Simulation summary

* WMoS2Te2 [Cm], -0.75% biaxial strain in the (100) plane: GW (G₀W₀@PBEsol) calculated lowest direct band-gap energy E_dir 1.492 eV
* Hf3TiO8 [P-43m]: PET-OMat-S+D3(BJ) (machine-learned potential) cell volume per atom 10.7 Å^3/atom
* monoclinic BaBiO3 [C2/m]: PET-OMat-S (machine-learned potential) cell volume per atom 17.2 Å^3/atom; vs measured: volume 16.51 Å³/atom (diffraction)
* MoReSe3Te [P3m1], at 3 GPa: r2SCAN calculated E_gap 0.00 eV
* Sr2PbZrO6 [Fm-3m], at 5 GPa: r2SCAN (remark: doubtful) hole conductivity effective mass (directional harmonic mean) 0.670 mₑ
* Ti3SnSe8, two-dimensional (2D) nanosheet, +2% biaxial strain in its plane: PBE E_vac − E_F 5.54 eV
* cubic perovskite BaNbO3 [Pm-3m], -3% biaxial strain in the (001) plane, other dimensions held: MACE-MPA-0 (machine-learned potential) elastic strain energy 33.83 meV/atom, mean in-plane normal stress in the tension-positive convention -13.96 GPa
* WS2, sheet: HSE06@PBE calculated lowest direct band-gap energy E_dir 2.559 eV
* Sc2GaAlN4 [P4/mmm]: PBEsol c33 374.2 GPa, c44 175.0 GPa, polycrystalline Poisson's ratio ν (Hill average) 0.206, polycrystalline longitudinal sound velocity 9.328 km s⁻¹, transverse acoustic velocity v_T in polycrystalline form 5.676 km s⁻¹, Debye temperature from elastic wave velocities 860.7 K
* PtSiCSn [P3m1], at 12 GPa: PBE cell volume per atom 15.3 Å^3/atom
* A15 Nb3Sb, -1.2% biaxial strain in the (001) plane: LDA D_calc 9.598 g/cm^3, mean nearest-neighbour distance 2.655 Å, minimum first-shell coordination distance d_min of Nb 2.561 Å, longest Nb–neighbour distance in the first coordination sphere 3.194 Å, strain along the (001) plane normal 0.814 %; vs measured: unstrained Nb3Sb (β-W, Pm-3n): density 8.83 g/cm³
* MnFeCoGa [F-43m]: optB88-vdW electronic density of states near the Fermi level (within about 0.2 eV) 1.032 states/eV per atom, Fermi-surface average of v_F 1.071 10⁵ m/s, spin polarization around the Fermi energy 90.18 %, maximum local spin moment 2.477 Bohr magnetons